Q: What does r²SCAN-L give for Mg2RuH6 [Fm-3m] (at 6 GPa)?
A: The calculated energy band gap is 3.34 eV.

Q: What does GW (G0W0 from r²SCAN) give for Ca3SiO [Imma]?
A: The calculated smallest valence-to-conduction band gap at the same k-point is 0.959 eV.
In the lab, it shows a band gap of 0.87 eV (powder, diffuse reflectance).

Task: estimate the GGA-PBEsol result for BC2V6 [R-3] (+1% equibiaxial strain in (0001), other strain components zero).
Answer: N(E) within ~0.2 eV of E_F 0.873 states/eV per atom, strain energy per atom 3.300 meV per atom and average in-plane stress (tensile positive) 5.268 GPa

Q: What does PBEsol+DMFT give for C15 TaCo2 [Fd-3m]?
A: The calculated energy band gap is 0.00 eV.

Q: What does GGA-PBEsol give for MgSc3O [Pm-3m]?
A: The average volume per atom is 17.5 Å^3/atom.

Task: estimate the DD-r²SCANH result for ordered Cd0.25Zn0.75Se [I-42m].
Answer: calculated smallest valence-to-conduction band gap at the same k-point 2.407 eV
When Cd0.25Zn0.75Se (alloy, F-43m) is measured, the band gap is 2.46 eV (film, 15 K, photoluminescence).

Task: estimate the SevenNet-l3i5 (machine-learned potential) result for L12 FePd3 [Pm-3m].
Answer: average volume per atom 14.8 Å^3/atom

Q: What does SCAN+rVV10 give for HfFeSb [P6_3mc]?
A: The N(E) within ~0.2 eV of E_F is 0.388 states/eV per atom, the spin polarisation near the Fermi level is -1.09 % and the largest on-site spin moment is 1.540 μB.

Task: estimate the rVV10 result for C16H22O8 [P-1] (at 3 GPa) (remark: doubtful).
Answer: electron effective mass m* 6.40 mₑ

Q: What does rev-vdW-DF2 give for HgO [P3221] (+0.75% biaxial strain in the (10-10) plane) (remark: doubtful: the differences between the cells may be largely numerical noise or rounding)?
A: The electron effective mass m* is 1.72 mₑ.

Q: What does LDA give for W2RuCo2Si4 [P3m1]?
A: The enthalpy of formation is -0.32 eV/atom.

Q: What does LDA give for C4H4I2HgN2 [C2/c] (remark: doubtful: it includes the strain energy of another functional's geometry)?
A: The enthalpy of formation is -0.16 eV/atom.

Q: What does PET-OMAD-S+D3(BJ) (machine-learned potential) give for YTa7O19 [P-6c2] (biaxially strained by +1% in the (0001) plane)?
A: The strain energy per atom is 3.230 meV per atom and the average in-plane stress (tensile positive) is 4.197 GPa.

Task: estimate the HSE06+D3 result for W2MoSe6 [P-6m2] (biaxially strained by +1.5% in the (0001) plane).
Answer: lattice strain Δd/d_0 of the (0001) planes -0.538 %

Q: What does HSE give for ordered K0.5Na0.5Mg0.5Cd0.5Bi [Pmm2]?
A: The calculated smallest valence-to-conduction band gap at the same k-point is 0.183 eV.

Task: estimate the PBE0-1/3 result for LiGaS2 [I-42d].
Answer: average volume per atom 19.8 Å^3/atom
When LiGaS2 (Pna21) is measured, the volume is 20.01 Å³/atom (diffraction).